## D022 TaPd3
B3LYP results
magnetic moment per atom: 0.00 μB/atom

## potassium metavanadate (space group Pbcm)
DFT-HSE06 results
computed energy band gap: 4.79 eV
expt.: band gap = 3.1 eV (powder, 295 K, diffuse reflectance)

## rock-salt ytterbium telluride
r2SCAN+rVV10, corrected for spin-orbit coupling results
E_form: -1.80 eV/atom

## Na2MoO4 (space group Fd-3m)
PET-OMATPES (a learned potential that was trained on r2SCAN), at its own relaxed structure and not DFT's results
atomic volume: 13.2 Å3/atom
expt.: volume = 13.50 Å³/atom (298 K, diffraction)